crystal	symmetry	case	functional	V/N [Å^3/atom]	expt.
Mo25As19	Cm	-	r2SCAN	17.1	-
MoTiC2	R3m	-	r2SCAN	10.3	-
AlGaYGdO6	P-1	-	HSE06	10.7	-
In7Cd2Ag4Li6AsSe4S16	I-4	-	r²SCAN+rVV10	23.6	-
Cs2Rb4CaV2O8Te	P-3m1	-	r2SCAN	27.4	-
Pb14GdAgS16	R-3m	-	r²SCAN+rVV10	25.8	-
LaBO3	P2_1/m	-	r2SCAN	13.3	LaBO3 (Pnma): volume = 12.52 Å³/atom (diffraction)
Pd6S	P-3m1	-	r2SCAN	16.1	-
TiScCu2SrNaS6	P2_1	-	r2SCAN	19.1	-
Co3UB2	P6/mmm	-	r2SCAN	10.7	volume = 10.89 Å³/atom (diffraction)
Ta2Hf5C6O2	R-3m	-	r2SCAN	12.1	-
Ir7Li6Te14	P-3m1	-	r²SCAN+D4	21.7	-
Zr3As	P4_2/n	no spin	r2SCAN	20.8	-
Ni2ZrEr2	R-3	-	r2SCAN	20.2	-
La2Si3	Cmcm	-	r2SCAN	23.3	-
PbBi2S4	P-6	-	r²SCAN+rVV10	25.5	PbBi2S4 (Pnma): volume = 25.03 Å³/atom (diffraction)
Ba4Mn4CrO32S7	P3	-	r²SCAN+U	14.7	-
LiAgSiS3	P21	no spin	r²SCAN+rVV10	20.2	-
HfZr3SnB2N2	P63mc	-	PBEsol	13.3	-
ScMoP3O12	R-3	-	r2SCAN	14.1	-
HoNaGe2Te4	R-3m	-	r²SCAN+rVV10	29.2	-
Cu2SrO4	I4_1/a	-	HSE06	12.0	-
Ti5Pd25Te8	I4/m	-	r2SCAN	20.5	-
HgAgPd4Y	Cmmm	-	r2SCAN	17.3	-
Mg3Cu4TeO8	R-3m	-	r²SCAN+rVV10	11.6	-
PbPt8	R-3m	-	r2SCAN	16.1	-
Ta2VO15As3	P2/c	-	r²SCAN+D4	11.9	-
Ga2Zn2S5	P1	-	r2SCAN	20.8	-
AlRuLu	Cmcm	-	r2SCAN	17.5	-
CoGe	Pnma	-	r2SCAN	13.1	-
Mg19Cd5Te23	Amm2	-	r²SCAN+rVV10	33.3	-
CuCaP	P6_3/mmc	-	r2SCAN	18.3	-